Simulation summary

compound & space group & case & lab value & theory & remark & result \\
\hline
BAlNP & R3m, No. 160 & (0001)-plane biaxial strain: +2% & - & DFT-LDA & - & mean electronic dielectric constant ε_∞ 7.226 \\
Cd2BaP2 & P-3m1, No. 164 & (0001)-plane biaxial strain: +1.6% & - & DFT (PBE) & doubtful & mean electronic dielectric constant ε_∞ 13.38; static refractive index n(0) averaged over directions 3.659 \\
NbNa3S4 & P-43m, No. 215 & - & - & DFT (PBEsol) & - & mean electronic dielectric constant ε_∞ 2.373; static refractive index n(0) averaged over directions 1.540; double refraction (n_e − n_o) 0.000 \\
ordered AlAs0.25P0.75 & P-43m, No. 215 & - & - & DFT (PBEsol) & doubtful & mean electronic dielectric constant ε_∞ 8.606; static refractive index n(0) averaged over directions 2.934 \\
sodium iodide & Fm-3m, No. 225 & - & electronic permittivity = 3.08 (low temperature), refractive index = 1.85 (298 K, Tl-activated) & DFT (PBEsol) & - & mean electronic dielectric constant ε_∞ 3.479; static refractive index n(0) averaged over directions 1.865; double refraction (n_e − n_o) 0.000 \\
BiOBr & Pnma & +2.25% biaxial strain in the (001) plane & BiOBr (layered BiOBr, P4/nmm): refractive index = 2.2 (nanostructure, at 1550 nm, in the basal plane, spectral ellipsometry) & r²SCAN+D4 & - & mean electronic dielectric constant ε_∞ 5.594; static refractive index n(0) averaged over directions 2.365 \\
Sn2S3Se & P3m1 & - & - & PBE+D3(BJ) & doubtful & mean electronic dielectric constant ε_∞ 9.071 \\
2H-tin(IV) sulfide & - & pressurized to 6 GPa & SnS2 (P-3m1) at ambient pressure: electronic permittivity = 5.7 (along c) & DFT-LDA & doubtful & mean electronic dielectric constant ε_∞ 11.38 \\
1T-tin(IV) selenide & P-3m1, No. 164 & - & electronic permittivity = 10.7 (in the basal plane) & PBE+D3(BJ) & doubtful & mean electronic dielectric constant ε_∞ 13.24 \\
PbGe2SiO8 & Cmmm & - & - & DFT (PBEsol) & doubtful & mean electronic dielectric constant ε_∞ 5.124; static refractive index n(0) averaged over directions 2.264 \\
lithium metaaluminate & P4_12_12, No. 92 & - & refractive index = 1.6197 (γ, single crystal, at 633 nm, in the basal plane) & DFT-LDA & - & mean electronic dielectric constant ε_∞ 2.780; static refractive index n(0) averaged over directions 1.667; double refraction (n_e − n_o) -0.020 \\
rock-salt silver(I) chloride & Fm-3m, No. 225 & - & electronic permittivity = 3.97, refractive index = 1.98 (approximate, over main infrared transmission range) & DFT (PBE) & - & mean electronic dielectric constant ε_∞ 4.985; static refractive index n(0) averaged over directions 2.233; double refraction (n_e − n_o) 0.000 \\
InAgPCl & P3m1, No. 156 & - & - & DFT (PBE) & doubtful & mean electronic dielectric constant ε_∞ 7.612 \\
LiI & P63mc & +2.4% biaxial strain in the (0001) plane & unstrained LiI (Fm-3m): refractive index = 1.95 (Eu-activated); unstrained LiI (phase not stated): electronic permittivity = 3.8 (4 K) & DFT (PBEsol) & - & mean electronic dielectric constant ε_∞ 3.151; static refractive index n(0) averaged over directions 1.775; double refraction (n_e − n_o) 0.020 \\
Al2Ga3InN6 & P-4m2, No. 115 & (001)-plane biaxial strain: +1.5% & - & r2SCAN meta-GGA & - & mean electronic dielectric constant ε_∞ 5.591 \\
AlInSc2O6 & R3, No. 146 & - & - & r²SCAN+D3(BJ)-ATM & - & mean electronic dielectric constant ε_∞ 4.095; static refractive index n(0) averaged over directions 2.023; double refraction (n_e − n_o) -0.053 \\
PdK2C2 & P-3m1, No. 164 & (10-10)-plane biaxial strain: -2.25% & - & DFT (PBEsol) & doubtful & mean electronic dielectric constant ε_∞ 6.307; static refractive index n(0) averaged over directions 2.511 \\
RbOH & P21/m & - & - & DFT-LDA & - & mean electronic dielectric constant ε_∞ 2.552; static refractive index n(0) averaged over directions 1.597 \\
cubic vacancy-ordered double perovskite rubidium hexaiodotellurate & - & - & - & DFT (PBE) & - & mean electronic dielectric constant ε_∞ 5.004; static refractive index n(0) averaged over directions 2.237; double refraction (n_e − n_o) 0.000 \\
α-lithium nitride & - & (0001)-plane biaxial strain: +1% & unstrained Li3N (P6/mmm): refractive index = 2.12 (at 589 nm, only one index listed) & DFT (PBE) & doubtful & mean electronic dielectric constant ε_∞ 5.869; static refractive index n(0) averaged over directions 2.423 \\
Zn3S2Se & P3m1, No. 156 & +3.6% biaxial strain parallel to (0001), zero out-of-plane strain & - & DFT (PBEsol) & doubtful & mean electronic dielectric constant ε_∞ 6.678; static refractive index n(0) averaged over directions 2.584 \\
ordered In0.5Al0.5N & P3m1, No. 156 & [1-100] axis strained uniaxially by +0.75% & - & DFT (PBEsol) & doubtful & mean electronic dielectric constant ε_∞ 6.416; static refractive index n(0) averaged over directions 2.533 \\
tetragonal rutile stannic oxide & - & - & electronic permittivity = 4.05 (average over crystal directions), refractive index = 1.997 (at 589 nm) & DFT (PBEsol) & doubtful & mean electronic dielectric constant ε_∞ 4.584; static refractive index n(0) averaged over directions 2.141 \\
tetragonal ZrOS & P4/nmm & -1% biaxial strain in the (001) plane & - & DFT (PBE) & doubtful & mean electronic dielectric constant ε_∞ 10.29; static refractive index n(0) averaged over directions 3.208 \\